Relaxed structures from a DFT study of Mo on Cd's site in CdTe (F-43m)

They can include metastable forms and reference structures, such as a clean host or a free molecule. Learned potentials proposed many of the starting structures, and made any amorphous part.

A periodic cell (Cd26MoTe27, charge +4), relaxed in r2SCAN+rVV10 with forces of up to 0.19 eV/Å left:
54
Lattice="9.7754 0 -9.7754 0 9.7754 -9.7754 9.7754 9.7754 0" pbc="T T T"
Te 11.218 11.229 -18.117
Te 18.046 18.048 -18.048
Te 14.684 14.677 -17.884
Te 14.669 11.476 -14.658
Te 17.893 14.671 -14.674
Te 14.665 17.894 -14.663
Te 11.39 8.162 -14.629
Te 8.171 11.366 -14.632
Te 11.443 14.679 -14.641
Cd 6.534 6.541 -13.013
Cd 9.779 9.77 -12.969
Cd 13 13.023 -12.992
Te 11.378 4.918 -11.38
Te 8.139 8.137 -11.41
Te 14.63 8.159 -11.391
Te 4.917 11.366 -11.373
Te 11.4 11.394 -11.402
Te 8.164 14.614 -11.386
Te 14.648 14.671 -11.432
Te 11.287 18.049 -11.273
Te 18.094 11.243 -11.225
Cd 9.774 6.588 -9.776
Cd 6.581 9.771 -9.769
Cd 12.97 9.768 -9.781
Cd 9.773 12.976 -9.776
Mo 9.763 19.505 -9.787
Cd 6.405 3.372 -9.653
Cd 3.327 6.456 -9.661
Te 8.168 4.915 -8.175
Te 4.921 8.162 -8.159
Te 14.631 11.362 -8.178
Te 11.379 14.618 -8.169
Te 11.406 8.137 -8.144
Te 8.149 11.394 -8.148
Cd 9.769 9.766 -6.577
Cd 6.56 13.025 -6.551
Cd 3.266 3.264 -6.512
Cd 6.499 6.504 -6.495
Cd 13.018 6.549 -6.535
Cd 6.433 0.106 -6.433
Cd 9.64 3.398 -6.383
Cd 0.109 6.456 -6.446
Cd 3.374 9.671 -6.401
Te 4.883 4.861 -4.892
Te 8.159 8.155 -4.919
Te 11.374 11.363 -4.921
Cd 0.126 3.374 -3.37
Cd 6.42 9.672 -3.357
Cd 3.348 0.111 -3.346
Cd 6.502 3.267 -3.268
Cd 3.281 6.506 -3.276
Cd 9.669 6.462 -3.315
Cd 3.384 3.393 -0.128
Cd 6.458 6.462 -0.11

A periodic cell (Cd26MoTe27, charge +2, net moment 2 μB), relaxed in r2SCAN+rVV10 with forces of up to 0.12 eV/Å left:
54
Lattice="9.7754 0 -9.7754 0 9.7754 -9.7754 9.7754 9.7754 0" pbc="T T T"
Te 11.278 11.295 -18.051
Te 17.982 17.995 -17.981
Te 14.662 14.652 -17.911
Te 14.665 11.42 -14.662
Te 11.417 14.648 -14.668
Te 17.912 14.653 -14.659
Te 14.662 17.907 -14.664
Te 11.401 8.156 -14.648
Te 8.158 11.391 -14.642
Cd 6.525 6.528 -13.022
Cd 9.779 9.777 -12.998
Cd 13.021 13.027 -13.018
Te 11.397 4.907 -11.396
Te 8.141 8.139 -11.408
Te 14.648 8.155 -11.401
Te 4.91 11.394 -11.391
Te 11.401 11.401 -11.403
Te 8.157 14.652 -11.395
Te 14.661 14.653 -11.413
Te 18.037 11.31 -11.284
Te 11.349 17.995 -11.341
Cd 9.775 6.56 -9.774
Cd 6.552 9.778 -9.77
Cd 12.999 9.777 -9.777
Cd 9.776 13.018 -9.774
Mo 9.768 19.485 -9.783
Cd 6.482 3.302 -9.706
Cd 3.299 6.495 -9.712
Te 8.153 4.905 -8.155
Te 14.639 11.391 -8.159
Te 11.393 14.651 -8.155
Te 11.406 8.139 -8.143
Te 4.903 8.156 -8.146
Te 8.149 11.401 -8.148
Cd 6.474 0.08 -6.473
Cd 3.262 3.276 -6.513
Cd 9.706 3.3 -6.484
Cd 0.058 6.494 -6.474
Cd 6.507 6.519 -6.501
Cd 13.026 6.529 -6.526
Cd 3.286 9.739 -6.487
Cd 9.771 9.775 -6.547
Cd 6.534 13.028 -6.528
Te 4.887 4.879 -4.888
Te 8.15 8.152 -4.897
Te 11.391 11.39 -4.91
Cd 3.306 0.082 -3.301
Cd 0.072 3.301 -3.29
Cd 6.516 3.277 -3.26
Cd 3.274 6.519 -3.27
Cd 9.728 6.491 -3.296
Cd 6.494 9.738 -3.281
Cd 3.292 3.301 -0.065
Cd 6.48 6.494 -0.055

A periodic cell (Cd26MoTe27), relaxed in r2SCAN+rVV10 with forces of up to 0.14 eV/Å left:
54
Lattice="9.7754 0 -9.7754 0 9.7754 -9.7754 9.7754 9.7754 0" pbc="T T T"
Cd 13.021 13.039 -19.53
Cd 16.317 16.324 -19.537
Te 11.324 11.324 -17.997
Te 18.017 18.005 -17.997
Te 14.672 14.669 -17.916
Cd 9.785 6.548 -16.291
Cd 6.541 9.782 -16.306
Cd 13.039 9.805 -16.286
Cd 16.312 13.058 -16.287
Cd 13.047 16.308 -16.277
Te 11.417 8.156 -14.652
Te 8.146 11.408 -14.655
Te 11.409 14.658 -14.662
Te 14.669 17.943 -14.654
Te 14.681 11.426 -14.648
Te 17.942 14.664 -14.649
Cd 9.788 3.249 -13.004
Cd 6.516 6.524 -13.034
Cd 13.047 6.529 -13.029
Cd 3.25 9.787 -13.003
Cd 9.776 9.789 -13.027
Cd 16.317 9.788 -13.01
Cd 13.039 13.053 -13.017
Cd 9.798 16.317 -13.014
Te 11.413 4.894 -11.398
Te 8.145 8.144 -11.405
Te 14.667 8.151 -11.397
Te 4.891 11.416 -11.393
Te 11.405 11.405 -11.4
Te 8.156 14.669 -11.397
Te 14.673 14.664 -11.387
Te 18.025 11.314 -11.305
Te 11.33 18.005 -11.311
Cd 6.545 3.247 -9.773
Cd 3.257 6.549 -9.765
Cd 9.778 6.533 -9.772
Mo 0.014 9.757 -9.763
Cd 6.523 9.79 -9.774
Cd 13.032 9.787 -9.767
Cd 9.781 13.046 -9.767
Te 8.147 4.895 -8.143
Te 11.409 8.142 -8.139
Te 4.898 8.156 -8.133
Te 8.151 11.405 -8.142
Te 14.664 11.403 -8.144
Te 11.407 14.667 -8.142
Cd 3.263 3.272 -6.513
Cd 9.774 3.259 -6.527
Cd 6.522 6.531 -6.502
Cd 9.783 9.787 -6.513
Te 4.89 4.887 -4.885
Te 8.156 8.147 -4.879
Te 11.411 11.403 -4.885
Cd 6.522 3.28 -3.247

A periodic cell (Cd26MoTe27, net moment 2 μB), relaxed in r2SCAN+rVV10:
54
Lattice="9.7754 0 -9.7754 0 9.7754 -9.7754 9.7754 9.7754 0" pbc="T T T"
Cd 13.028 12.996 -19.5
Cd 16.332 16.345 -19.536
Te 18.044 18.02 -18.03
Te 11.409 11.3 -17.87
Te 14.67 14.681 -17.935
Cd 9.786 6.561 -16.297
Cd 6.553 9.781 -16.316
Cd 9.784 13.04 -16.265
Cd 16.304 13.068 -16.31
Cd 13.049 16.306 -16.29
Te 14.663 11.463 -14.662
Te 11.412 14.681 -14.652
Te 17.925 14.677 -14.666
Te 14.666 17.945 -14.662
Te 11.418 8.128 -14.629
Te 8.152 11.396 -14.647
Cd 6.506 6.526 -13.033
Cd 9.782 9.778 -13.015
Cd 6.522 13.047 -13.023
Cd 13.032 13.067 -13.005
Te 11.397 4.829 -11.383
Te 8.148 8.131 -11.4
Te 14.649 8.123 -11.412
Te 17.925 11.264 -11.448
Te 4.889 11.396 -11.4
Te 11.405 11.406 -11.397
Te 8.15 14.674 -11.404
Te 14.66 14.68 -11.378
Te 11.268 18.026 -11.307
Mo 9.781 0.127 -9.764
Cd 9.776 6.503 -9.774
Cd 6.521 9.776 -9.77
Cd 13.031 9.772 -9.778
Cd 16.312 12.978 -9.825
Cd 9.776 13.054 -9.773
Cd 12.986 16.355 -9.795
Te 8.151 4.829 -8.169
Te 11.401 8.129 -8.15
Te 8.145 11.406 -8.152
Te 14.658 11.394 -8.15
Te 4.895 8.128 -8.143
Te 11.397 14.677 -8.148
Cd 3.253 3.273 -6.525
Cd 6.522 6.474 -6.548
Cd 9.768 9.774 -6.532
Cd 3.323 9.747 -6.445
Te 4.886 4.871 -4.888
Te 8.128 8.119 -4.927
Te 11.397 11.393 -4.906
Cd 9.765 6.555 -3.256
Cd 6.452 9.738 -3.332
Cd 9.768 13.021 -3.268
Cd 3.228 0.005 -3.232
Cd 3.248 6.475 -3.232

A periodic cell (Cd26MoTe27, charge -2, net moment 2 μB), relaxed in r2SCAN+rVV10 with forces of up to 0.14 eV/Å left:
54
Lattice="9.7754 0 -9.7754 0 9.7754 -9.7754 9.7754 9.7754 0" pbc="T T T"
Cd 13.016 13.007 -19.476
Cd 16.36 16.331 -19.491
Te 18.108 18.02 -18.104
Te 11.363 11.324 -17.952
Te 14.665 14.683 -17.918
Cd 19.489 16.328 -16.355
Cd 16.392 19.459 -16.391
Cd 13.035 9.802 -16.285
Cd 9.84 13.01 -16.303
Cd 16.289 13.07 -16.283
Cd 13.067 16.318 -16.265
Te 11.397 8.118 -14.676
Te 8.14 11.391 -14.685
Te 14.667 11.431 -14.66
Te 11.417 14.679 -14.666
Te 17.916 14.685 -14.659
Te 14.665 17.998 -14.659
Cd 9.781 9.779 -13.052
Cd 16.264 16.315 -13.054
Cd 13.013 6.517 -13.012
Cd 16.296 9.794 -13.036
Cd 6.515 13.018 -13.033
Cd 19.48 13.006 -13.019
Cd 13.047 13.068 -13.035
Cd 9.843 16.324 -12.973
Cd 12.934 19.461 -12.935
Te 11.4 4.84 -11.402
Te 8.147 8.139 -11.399
Te 14.675 8.119 -11.399
Te 17.968 11.313 -11.373
Te 4.861 11.393 -11.406
Te 11.407 11.403 -11.408
Te 8.137 14.654 -11.417
Te 14.661 14.686 -11.399
Te 11.208 18.03 -11.226
Cd 16.313 12.996 -9.856
Mo 9.773 0.116 -9.77
Cd 9.776 6.487 -9.772
Cd 6.495 9.781 -9.766
Cd 13.055 9.78 -9.778
Cd 9.778 13.068 -9.772
Cd 12.96 16.341 -9.842
Te 8.144 4.836 -8.154
Te 4.87 8.119 -8.151
Te 11.402 8.137 -8.147
Te 8.143 11.404 -8.142
Te 14.688 11.392 -8.144
Te 11.418 14.656 -8.134
Cd 6.538 6.516 -6.54
Cd 9.772 9.781 -6.492
Cd 13.041 13.019 -6.514
Te 4.888 4.886 -4.887
Te 8.155 8.114 -4.877
Te 11.409 11.395 -4.865

A periodic cell (Cd26MoTe27, charge -4), relaxed in r2SCAN+rVV10 with forces of up to 0.12 eV/Å left:
54
Lattice="9.7754 0 -9.7754 0 9.7754 -9.7754 9.7754 9.7754 0" pbc="T T T"
Cd 16.395 16.374 -19.437
Te 18.16 18.196 -18.206
Te 11.458 11.282 -17.857
Te 14.647 14.666 -17.946
Cd 19.401 16.375 -16.439
Cd 16.391 19.412 -16.394
Cd 9.82 12.955 -16.305
Cd 16.291 13.093 -16.291
Cd 13.049 16.285 -16.283
Te 11.365 8.077 -14.679
Te 8.12 11.364 -14.671
Te 14.643 11.478 -14.683
Te 11.39 14.663 -14.683
Te 17.942 14.673 -14.656
Te 14.663 17.951 -14.659
Cd 9.79 9.765 -13.053
Cd 12.979 6.479 -13.008
Cd 6.519 13.029 -13.025
Cd 13.038 13.094 -13.031
Cd 16.277 16.274 -13.041
Cd 9.887 16.365 -12.941
Cd 12.923 19.411 -12.939
Te 17.866 11.213 -11.469
Te 11.375 4.781 -11.403
Te 8.149 8.135 -11.395
Te 14.654 8.082 -11.404
Te 4.864 11.365 -11.432
Te 11.403 11.411 -11.411
Te 8.135 14.676 -11.416
Te 14.662 14.677 -11.37
Te 11.112 18.192 -11.173
Cd 16.309 12.925 -9.876
Cd 12.877 16.382 -9.919
Mo 9.781 0.372 -9.775
Cd 9.773 6.461 -9.778
Cd 6.488 9.773 -9.762
Cd 13.054 9.769 -9.799
Cd 9.776 13.084 -9.775
Cd 3.236 12.952 -9.718
Te 8.144 4.783 -8.177
Te 4.864 8.084 -8.184
Te 11.396 8.132 -8.161
Te 8.139 11.411 -8.149
Te 14.676 11.36 -8.134
Te 11.412 14.673 -8.135
Cd 6.535 6.481 -6.577
Cd 9.753 9.764 -6.505
Cd 13.024 13.011 -6.533
Cd 3.319 9.708 -6.447
Te 4.88 4.877 -4.895
Te 8.148 8.079 -4.904
Te 11.417 11.361 -4.884
Cd 6.42 9.719 -3.362
Cd 9.684 12.926 -3.248

A periodic cell (Cd26MoTe27, charge -4, net moment 2 μB), relaxed in r2SCAN+rVV10 with forces of up to 0.17 eV/Å left:
54
Lattice="9.7754 0 -9.7754 0 9.7754 -9.7754 9.7754 9.7754 0" pbc="T T T"
Cd 13.023 13.01 -19.463
Cd 16.372 16.341 -19.474
Te 18.157 18.048 -18.159
Te 11.392 11.319 -17.923
Te 14.663 14.703 -17.905
Cd 19.471 16.334 -16.38
Cd 16.43 19.421 -16.421
Cd 13.049 9.784 -16.272
Cd 9.852 13.013 -16.291
Cd 16.292 13.075 -16.285
Cd 13.079 16.358 -16.252
Te 11.397 8.101 -14.682
Te 8.14 11.39 -14.695
Te 14.663 11.44 -14.664
Te 11.43 14.703 -14.667
Te 17.909 14.703 -14.657
Te 14.668 18.051 -14.657
Cd 9.781 9.775 -13.067
Cd 16.257 16.352 -13.065
Cd 13.013 6.502 -13.013
Cd 16.278 9.789 -13.049
Cd 6.516 12.998 -13.028
Cd 19.462 12.995 -13.027
Cd 13.043 13.074 -13.035
Cd 9.844 16.326 -12.963
Cd 12.903 19.422 -12.899
Te 11.397 4.826 -11.405
Te 8.153 8.149 -11.393
Te 14.675 8.109 -11.401
Te 17.945 11.294 -11.385
Te 4.847 11.391 -11.403
Te 11.408 11.402 -11.411
Te 8.129 14.647 -11.415
Te 14.667 14.702 -11.412
Te 11.164 18.035 -11.186
Cd 16.302 12.991 -9.869
Cd 12.945 16.338 -9.857
Mo 9.792 0.18 -9.772
Cd 9.774 6.475 -9.774
Cd 6.483 9.779 -9.764
Cd 13.064 9.781 -9.778
Cd 9.779 13.061 -9.772
Te 8.141 4.825 -8.154
Te 4.865 8.103 -8.152
Te 11.397 8.144 -8.153
Te 8.142 11.402 -8.139
Te 14.701 11.387 -8.142
Te 11.426 14.643 -8.127
Cd 6.534 6.501 -6.538
Cd 9.774 9.778 -6.484
Cd 13.043 12.998 -6.512
Te 4.889 4.871 -4.884
Te 8.148 8.107 -4.876
Te 11.411 11.389 -4.853

A periodic cell (Cd26MoTe27, charge -3, net moment 3 μB), relaxed in r2SCAN+rVV10 with forces of up to 0.10 eV/Å left:
54
Lattice="9.7754 0 -9.7754 0 9.7754 -9.7754 9.7754 9.7754 0" pbc="T T T"
Te 11.398 11.429 -17.952
Te 17.995 17.812 -18.011
Te 14.636 14.658 -17.89
Cd 16.391 19.403 -16.395
Cd 9.82 13.034 -16.298
Cd 16.296 13.05 -16.276
Cd 13.07 16.338 -16.245
Te 11.412 8.143 -14.715
Te 8.139 11.377 -14.721
Te 14.667 11.396 -14.667
Te 11.412 14.698 -14.66
Te 14.665 18.002 -14.652
Te 17.905 14.677 -14.639
Cd 6.492 6.568 -13.059
Cd 9.789 9.795 -13.075
Cd 6.523 12.992 -13.056
Cd 13.059 13.072 -13.062
Cd 16.333 9.816 -13.027
Cd 9.889 16.341 -12.923
Cd 12.877 19.327 -12.881
Te 4.853 11.37 -11.459
Te 11.427 4.886 -11.424
Te 14.689 8.135 -11.408
Te 8.163 8.159 -11.407
Te 11.424 11.406 -11.424
Te 17.943 11.428 -11.399
Te 8.146 14.629 -11.441
Te 14.659 14.703 -11.419
Te 11.112 18.072 -11.114
Cd 12.923 16.346 -9.891
Cd 9.794 6.517 -9.776
Cd 6.485 9.798 -9.786
Cd 13.069 9.797 -9.777
Cd 3.287 13.022 -9.776
Cd 9.775 13.045 -9.776
Cd 16.295 13.044 -9.824
Cd 6.513 16.232 -9.769
Mo 9.579 0.151 -9.583
Te 8.153 4.877 -8.154
Te 4.868 8.107 -8.19
Te 11.444 14.627 -8.152
Te 11.416 8.156 -8.143
Te 8.148 11.387 -8.139
Te 14.718 11.387 -8.141
Cd 3.27 9.823 -6.578
Cd 6.538 6.552 -6.528
Cd 9.79 9.793 -6.467
Cd 13.054 12.99 -6.515
Cd 9.774 16.245 -6.54
Te 4.902 4.88 -4.903
Te 8.181 8.113 -4.854
Te 11.453 11.379 -4.844
Cd 3.269 6.549 -3.282
Cd 9.769 13.026 -3.274

A periodic cell (Cd26MoTe27, charge -1, net moment 1 μB), relaxed in r2SCAN+rVV10 with forces of up to 0.13 eV/Å left:
54
Lattice="9.7754 0 -9.7754 0 9.7754 -9.7754 9.7754 9.7754 0" pbc="T T T"
Cd 13.023 13.019 -19.5
Cd 16.34 16.349 -19.513
Te 18.072 18.043 -18.078
Te 11.394 11.321 -17.918
Te 14.672 14.684 -17.922
Cd 16.363 19.5 -16.356
Cd 9.744 6.589 -16.33
Cd 13.064 9.795 -16.254
Cd 9.804 13.017 -16.296
Cd 16.306 13.077 -16.287
Cd 13.058 16.316 -16.272
Te 11.409 8.144 -14.652
Te 8.137 11.4 -14.666
Te 14.67 11.452 -14.658
Te 11.409 14.676 -14.665
Te 17.937 14.688 -14.658
Te 14.666 17.973 -14.657
Cd 6.506 6.539 -13.041
Cd 13.025 6.519 -13.014
Cd 9.78 9.798 -13.033
Cd 6.522 13.047 -13.021
Cd 19.512 13.007 -13.011
Cd 13.04 13.075 -13.021
Cd 9.825 16.339 -12.995
Cd 12.976 19.506 -12.956
Te 11.4 4.859 -11.395
Te 8.15 8.15 -11.396
Te 14.661 8.138 -11.399
Te 17.939 11.287 -11.396
Te 4.881 11.406 -11.4
Te 11.408 11.415 -11.398
Te 8.149 14.675 -11.406
Te 14.662 14.69 -11.385
Te 11.246 18.042 -11.26
Mo 9.786 0.134 -9.767
Cd 9.78 6.516 -9.768
Cd 3.214 6.593 -9.804
Cd 6.515 9.798 -9.764
Cd 13.046 9.795 -9.767
Cd 16.315 13.002 -9.825
Cd 9.784 13.073 -9.763
Te 8.148 4.859 -8.154
Te 4.893 8.146 -8.136
Te 11.407 8.146 -8.142
Te 8.154 11.413 -8.138
Te 14.677 11.404 -8.136
Te 11.416 14.681 -8.131
Cd 3.264 3.27 -6.513
Cd 6.535 6.519 -6.525
Cd 9.784 9.793 -6.496
Te 4.89 4.892 -4.883
Te 8.153 8.133 -4.887
Te 11.419 11.404 -4.871
Cd 6.49 9.775 -3.288

A periodic cell (Cd26MoTe27, charge -1, net moment 3 μB), relaxed in r2SCAN+rVV10 with forces of up to 0.15 eV/Å left:
54
Lattice="9.7754 0 -9.7754 0 9.7754 -9.7754 9.7754 9.7754 0" pbc="T T T"
Cd 13.032 13.05 -19.504
Te 18.123 17.905 -18.071
Te 11.363 11.406 -17.925
Te 14.667 14.688 -17.899
Cd 16.43 19.441 -16.402
Cd 13.016 9.831 -16.298
Cd 9.802 13.079 -16.265
Cd 16.291 13.054 -16.276
Cd 13.076 16.353 -16.257
Te 11.419 8.144 -14.66
Te 8.15 11.395 -14.693
Te 14.673 11.409 -14.653
Te 11.443 14.693 -14.652
Te 17.9 14.7 -14.654
Te 14.668 18.028 -14.659
Cd 9.778 3.312 -13.047
Cd 13.054 6.547 -13.013
Cd 6.49 6.584 -13.049
Cd 9.782 9.796 -13.045
Cd 16.327 9.815 -13.012
Cd 6.498 12.994 -13.044
Cd 13.057 13.052 -13.025
Cd 9.785 16.278 -13.006
Cd 12.912 19.443 -12.911
Te 11.419 4.901 -11.393
Te 14.705 8.141 -11.387
Te 8.148 8.164 -11.395
Te 4.841 11.393 -11.4
Te 11.42 11.401 -11.402
Te 17.969 11.419 -11.405
Te 8.133 14.613 -11.418
Te 14.671 14.695 -11.408
Te 11.22 17.914 -11.236
Mo 9.769 0.078 -9.775
Cd 6.536 3.279 -9.801
Cd 9.781 6.536 -9.766
Cd 6.493 9.799 -9.765
Cd 13.069 9.793 -9.766
Cd 9.786 13.046 -9.764
Cd 12.997 16.299 -9.78
Cd 6.574 16.288 -9.746
Te 8.148 4.898 -8.138
Te 4.864 8.146 -8.142
Te 11.414 8.159 -8.138
Te 8.143 11.403 -8.134
Te 14.72 11.391 -8.139
Te 11.433 14.619 -8.114
Cd 3.294 3.218 -6.493
Cd 0.018 6.51 -6.516
Cd 6.515 6.546 -6.516
Cd 9.783 9.794 -6.489
Te 4.891 4.888 -4.883
Te 8.154 8.136 -4.872
Te 11.413 11.397 -4.847

A periodic cell (Cd26MoTe27, charge +3, net moment 1 μB), relaxed in r2SCAN+rVV10 with forces of up to 0.21 eV/Å left:
54
Lattice="9.7754 0 -9.7754 0 9.7754 -9.7754 9.7754 9.7754 0" pbc="T T T"
Te 11.286 11.3 -18.038
Te 17.999 17.997 -17.985
Te 14.659 14.654 -17.917
Te 11.403 8.142 -14.653
Te 8.167 11.379 -14.653
Te 14.66 11.414 -14.666
Te 17.903 14.658 -14.673
Te 14.667 17.921 -14.661
Te 11.426 14.667 -14.648
Cd 6.522 6.539 -13.023
Cd 9.786 9.777 -13.004
Cd 13.026 13.03 -13.008
Te 11.392 4.904 -11.396
Te 8.142 8.138 -11.407
Te 14.665 8.146 -11.398
Te 4.896 11.386 -11.395
Te 11.404 11.39 -11.401
Te 8.149 14.638 -11.405
Te 14.67 14.65 -11.406
Te 18.03 11.312 -11.299
Te 11.339 18.002 -11.326
Cd 9.775 6.563 -9.774
Cd 6.537 9.781 -9.773
Cd 13.015 9.782 -9.775
Cd 9.772 13.021 -9.778
Mo 9.769 19.521 -9.778
Cd 6.479 3.308 -9.7
Cd 3.287 6.486 -9.721
Te 8.159 4.903 -8.154
Te 4.887 8.148 -8.151
Te 8.145 11.388 -8.151
Te 14.653 11.383 -8.156
Te 11.394 14.636 -8.155
Te 11.409 8.137 -8.144
Cd 6.488 0.061 -6.486
Cd 0.06 6.49 -6.485
Cd 6.496 6.514 -6.508
Cd 13.035 6.547 -6.522
Cd 3.28 9.746 -6.489
Cd 9.763 9.773 -6.542
Cd 6.529 13.03 -6.539
Cd 13.025 13.037 -6.516
Cd 9.702 3.343 -6.44
Te 4.88 4.861 -4.891
Te 8.144 8.139 -4.894
Te 11.383 11.375 -4.901
Cd 3.29 0.061 -3.29
Cd 0.078 3.333 -3.325
Cd 6.518 3.263 -3.265
Cd 3.279 6.516 -3.264
Cd 9.727 6.506 -3.273
Cd 6.495 9.752 -3.283
Cd 3.302 3.314 -0.072
Cd 6.499 6.494 -0.044

A periodic cell (Cd63MoTe64, net moment 2 μB), relaxed in r2SCAN+rVV10:
128
Lattice="-13.0339 0 13.0339 0 13.0339 13.0339 -13.0339 13.0339 0" pbc="T T T"
Cd -3.248 6.481 3.231
Cd -13.028 9.831 3.234
Cd -6.517 9.762 3.247
Cd -16.246 13.036 3.218
Cd -9.715 13.004 3.326
Cd -13.022 16.272 3.261
Te -4.886 4.875 4.885
Te -8.146 8.136 4.887
Te -11.397 11.397 4.913
Te -14.655 14.653 4.892
Cd -6.521 6.505 6.514
Cd -16.29 9.786 6.515
Cd -9.773 9.754 6.534
Cd -3.271 9.75 6.492
Cd -13.028 13.037 6.529
Cd -6.518 13.022 6.516
Cd -16.29 16.291 6.519
Cd -9.774 16.303 6.533
Te -8.15 4.875 8.148
Te -4.893 8.133 8.143
Te -8.145 11.394 8.149
Te -17.923 14.657 8.15
Te -11.405 8.122 8.163
Te -14.659 11.402 8.154
Te -11.401 14.665 8.156
Te -14.663 17.92 8.152
Cd -3.322 12.999 9.704
Cd -9.792 6.481 9.798
Cd -19.561 9.785 9.781
Cd -13.034 9.769 9.78
Cd -6.525 9.759 9.779
Cd -16.293 13.034 9.78
Cd -9.775 13.031 9.778
Cd -19.556 16.289 9.784
Cd -13.034 16.297 9.784
Cd -6.527 16.302 9.777
Cd -16.29 19.559 9.785
Te -11.413 4.83 11.426
Te -14.66 8.13 11.409
Te -8.157 8.125 11.408
Te -17.921 11.4 11.41
Te -11.405 11.398 11.406
Te -4.893 11.392 11.401
Te -21.189 14.65 11.413
Te -14.663 14.658 11.408
Te -8.149 14.659 11.403
Te -17.923 17.919 11.412
Te -11.408 17.93 11.409
Te -14.662 21.194 11.404
Mo -13.028 0.147 13.039
Cd -13.036 6.492 13.033
Cd -16.292 9.77 13.033
Cd -9.779 9.77 13.035
Cd -19.555 13.032 13.038
Cd -13.035 13.033 13.033
Cd -6.516 13.032 13.027
Cd -16.29 16.295 13.037
Cd -9.78 16.295 13.03
Cd -19.543 19.559 13.048
Cd -13.035 19.571 13.034
Cd -22.833 16.232 13.088
Cd -16.235 22.878 13.054
Te -14.513 24.583 14.542
Te -14.659 4.83 14.64
Te -17.896 21.213 14.649
Te -17.915 8.126 14.658
Te -11.411 8.129 14.658
Te -21.182 11.396 14.662
Te -14.665 11.399 14.661
Te -8.149 11.4 14.658
Te -24.445 14.53 14.702
Te -17.923 14.659 14.662
Te -11.406 14.659 14.659
Te -4.882 14.65 14.655
Te -21.187 17.908 14.662
Te -14.662 17.929 14.659
Te -8.149 17.921 14.657
Te -11.407 21.197 14.662
Cd -9.769 6.523 16.294
Cd -13.036 9.77 16.286
Cd -6.508 9.787 16.288
Cd -16.295 13.033 16.288
Cd -9.777 13.035 16.287
Cd -19.538 16.303 16.293
Cd -13.037 16.296 16.284
Cd -6.516 16.29 16.282
Cd -16.286 19.573 16.284
Cd -9.783 19.56 16.281
Te -14.666 8.12 17.9
Te -17.928 11.394 17.912
Te -11.409 11.401 17.914
Te -21.158 14.684 17.944
Te -14.668 14.663 17.912
Te -8.146 14.658 17.918
Te -24.438 17.915 17.918
Te -17.914 17.941 17.917
Te -11.408 17.92 17.915
Te -21.177 21.193 17.923
Te -14.653 21.211 17.901
Te -17.895 24.454 17.898
Cd -13.044 13.033 19.538
Cd -16.292 16.3 19.538
Cd -9.781 16.291 19.547
Cd -13.041 19.557 19.544
Cd -13.032 6.528 19.56
Cd -9.779 9.789 19.555
Cd -6.518 13.031 19.55
Cd -19.55 19.565 19.552
Te -14.678 11.39 21.147
Te -11.414 14.649 21.171
Te -17.943 14.682 21.158
Te -21.185 17.943 21.19
Te -14.663 17.907 21.189
Te -24.449 21.212 21.203
Te -17.923 21.191 21.184
Te -21.206 24.455 21.206
Cd -13.046 9.829 22.829
Cd -9.825 13.035 22.849
Cd -13.047 16.259 22.813
Cd -22.816 19.574 22.82
Cd -16.298 19.552 22.809
Te -14.656 14.517 24.407
Te -17.912 17.906 24.442
Te -21.208 21.214 24.454
Te -24.597 24.581 24.553
Cd -16.267 16.223 26.014
Cd -22.875 22.883 26.042
Cd -19.56 19.558 26.051
